First-principles data

According to r²SCAN, tetragonal CaC4O4 (I4_1/amd) (-1.6% [100] uniaxial strain) has an E_strained − E_unstrained of 1.642 meV atom⁻¹ and a uniaxial stress σ (positive in tension) of -2.191 GPa.
According to HSE06, cubic KNbO3 (Pm-3m) (under uniaxial strain of +3% in the [001] direction, other dimensions fixed) has a calculated minimum direct energy gap of 3.443 eV, a median ħω of optical transitions of 6.958 eV, an E_strained − E_unstrained of 13.71 meV atom⁻¹ and a uniaxial stress σ (positive in tension) of 11.19 GPa.
At the GGA-PBEsol level, Cd4HgS3Te2 (Cm) shows a formation enthalpy of -0.44 eV atom⁻¹.
At the rVV10 level, monoclinic NbMnSe5 (P2_1/m) (remark: not the ground state) shows a density of states N(E) averaged over approximately E_F ± 0.4 eV of 0.436 states/eV per atom, a spin polarization around the Fermi energy of 23.75 % and a largest atomic spin magnetic moment of 3.366 μ_B.
According to r²SCAN, monoclinic La4AgS7 (C2/m) (ε_biax = +1.2% in the (010) plane) has a lattice parameter a of 15.55 Å, a length of lattice vector b of 4.845 Å, a unit-cell edge length c of 10.83 Å, a density of 4.798 g/cm³, an average nearest-neighbor distance ⟨d_NN⟩ of 2.691 Å and a d_min(La–first shell) of 2.761 Å.
At the HSE06 level, tetragonal CaAl2Te4 (I422) shows a calculated minimum direct energy gap of 2.180 eV.
At the MS1 level, tetragonal Pt4NiCuGa2 (P4/mmm) (remark: doubtful: it includes the strain energy of another functional's geometry) shows a formation enthalpy of -0.45 eV atom⁻¹.
At the GAM level, triclinic C12H16Cl2AuN4O2 (P-1) (ε_biax = +1.6% in the (001) plane) shows a calculated band gap E_g of 0.00 eV.
At the WC level, trigonal MgCdZn4Te6 (P3m1) shows a formation enthalpy of -0.36 eV atom⁻¹.
According to r²SCAN+D3(BJ), Sc4S2TeSeCl4 (Cm) has a formation enthalpy of -2.14 eV atom⁻¹.
According to LDA, triclinic C6H6N4O2 (P-1) (under 6 GPa pressure) (remark: doubtful) has an orientationally averaged effective hole mass (harmonic average) of 4.673 m₀.
At the rVV10 level, triclinic C20H17ClN2O4 (P1) (under 4 GPa pressure) (remark: doubtful) shows an orientationally averaged effective hole mass (harmonic average) of 2.388 m₀.
At the PET-OMat-S (machine-learned potential) level, orthorhombic Na2CoS2 (Ibam) shows a bulk elastic modulus of 32 GPa.
According to LDA, gray As (R-3m) (-1.2% biaxial strain in the (0001) plane) (remark: without LO-TO splitting) has an ω_max(Γ) of 237 1/cm. As measured, unstrained As (R-3m) has a highest zone-centre phonon of 255.7 cm⁻¹ (single crystal, Raman scattering at room temperature).
According to PET-OMAD-S (machine-learned potential), tetragonal Ta7Mo (P4/mmm) has an average volume per atom of 17.3 Å³ per atom.
At the GGA-PBEsol level, trigonal TaTi2O6 (P-31m) (P-31m ordering, 67% unlike pairs) shows a net magnetic moment μ of 0.06 μ_B/atom.